Simulation summary

Q: What does DFT-r2SCAN give for GaRuO3 [C2/m]?
A: The heat of formation is -1.46 eV atom⁻¹.

Q: What does DFT-r2SCAN give for BeGa2GeN4 [I-4]?
A: The magnetic moment is 0.00 Bohr magnetons per atom.

Task: estimate the DFT-r2SCAN result for cesium dichloroiodide [R-3m].
Answer: V/N 36.3 A^3/atom
In the lab, it shows a volume of 35.27 Å³/atom (diffraction).

Task: estimate the DFT-HSE06 result for Ba2IMnO7Si2 [P4bm].
Answer: largest local moment 3.23 Bohr magnetons, net magnetization 0.00 T and energetic preference for ferromagnetism over the lowest-lying alternative ordering -69 meV per magnetic atom

Task: estimate the DFT-r2SCAN result for Al2Ge2O7 [C2/c].
Answer: density 4.10 g/cm³, energy above the convex hull of competing phases 28 meV atom⁻¹ and cohesive energy per atom 5.64 eV atom⁻¹

Task: estimate the DFT-r2SCAN result for Ca2SnPF3 [P-3m1].
Answer: V/N 17.7 A^3/atom

Q: What does DFT-r2SCAN give for AgAuO2Pt [P-3m1]?
A: The V/N is 15.1 A^3/atom.

Task: estimate the r2SCAN+D4 result for a (201) slab of arsenic triselenide [C2/m].
Answer: surface formation energy 0.22 J m⁻²

Q: What does DFT-r2SCAN give for magnesium scandium sulfide [Cmmm]?
A: The shear modulus G is 53 GPa and the Young's modulus E is 129 GPa.

Q: What does DFT-r2SCAN give for LiMn3N [Pm-3m]?
A: The V/N is 12.5 A^3/atom.

Task: estimate the DFT-r2SCAN result for CaSe6Si2Ti [R3].
Answer: density 3.96 g/cm³, energy above the convex hull of competing phases 48 meV atom⁻¹ and cohesive energy per atom 4.17 eV atom⁻¹

Task: estimate the a learned potential, on a structure that the potential relaxed and DFT didn't result for AlB3C5 [R3m].
Answer: mean atomic volume of the structure optimised with a machine-learned potential and not with DFT 10.22 A^3/atom, MLFF formation energy E_form of the MLFF-optimised structure without DFT re-optimisation 0.003 eV atom⁻¹ and ΔE_MLIP vs. competing phases (MLIP-relaxed, not DFT-relaxed) 119 meV atom⁻¹

Task: estimate the DFT-r2SCAN result for Mn5Sn3Zr2 [I4/mmm].
Answer: heat of formation -0.26 eV atom⁻¹

Q: What does r2SCAN+U give for Ni3MoO6 [P-1]?
A: The density is 5.78 g/cm³ and the energy above the convex hull of competing phases is 82 meV atom⁻¹.

Q: What does r2SCAN+U+rVV10 give for CrSn2O6 [P21212] (remark: the magnetic order is undecided)?
A: The magnetic moment is 0.22 Bohr magnetons per atom.

Q: What does r2SCAN+U give for CaFeMoO4 [Pmc21]?
A: The heat of formation is -2.28 eV atom⁻¹.

Task: estimate the r2SCAN+rVV10 result for O4Pb2SbTl [Pmn21].
Answer: magnetic moment 0.00 Bohr magnetons per atom

Task: estimate the DFT-r2SCAN result for NbO5V [P4/n].
Answer: heat of formation -2.71 eV atom⁻¹

Q: What does the relaxation of a second structure type (r2SCAN+rVV10) give for silver astatide [F-43m]?
A: The change in DFT band gap on transformation to the rock-salt structure is -0.31 eV and the volume difference of the rock-salt polymorph relative to the original structure is -19.8 %.

Q: What does DFT-r2SCAN give for a (201) slab of GaPtSc [Pnma]?
A: The surface formation energy is 1.48 J m⁻².

Task: estimate the r2SCAN+rVV10 result for Cu2N4SiSn3 [P21].
Answer: magnetic moment 0.00 Bohr magnetons per atom

Q: What does r2SCAN+rVV10 give for AuCu4O4P [P4/nmm]?
A: The V/N is 13.8 A^3/atom.

Q: What does DFT-r2SCAN give for a (010) slab of Al2GaMnTi4 [Pmmm]?
A: The surface formation energy is 1.96 J m⁻².

Q: What does DFT-HSE06 give for Mg4Si2O7(OH)2·H2O [Cm]?
A: The calculated electronic band gap is 6.19 eV.

Q: What does DD-RSH-CAM with spin-orbit coupling give for Ba2K2OTe2 [I4/mmm]?
A: The calculated smallest vertical gap relative to the band gap Eg, both from DD-RSH-CAM is 0.14 eV.

Q: What does DFT-r2SCAN give for Fe3Ir4Sb4Ta [P-43m]?
A: The V/N is 19.1 A^3/atom.

Q: What does DFT-r2SCAN give for silicon diselenide [Ibam]?
A: The magnetic moment is 0.00 Bohr magnetons per atom.

Task: estimate the DFT-r2SCAN result for Pd4PtZr [Cmmm].
Answer: heat of formation -0.67 eV atom⁻¹

Q: What does PBEsol+DMFT at 600 K give for Li4MoO4 [Cmcm] (double counting: following, bands: pbesol, kelvin: 600)?
A: The magnetic-ion contribution to the states at the poorer edge of that gap is 70 %.

Task: estimate the r2SCAN+U result for CoMnO4Zn2 [Pc].
Answer: density 5.24 g/cm³ and energy above the convex hull of competing phases 14 meV atom⁻¹

Task: estimate the DFT-r2SCAN result for Ga7C [P63/mmc].
Answer: magnetic moment 0.00 Bohr magnetons per atom

Task: estimate the DFT-r2SCAN result for N5TaY2Zn2 [P1].
Answer: calculated minimum direct band gap 1.51 eV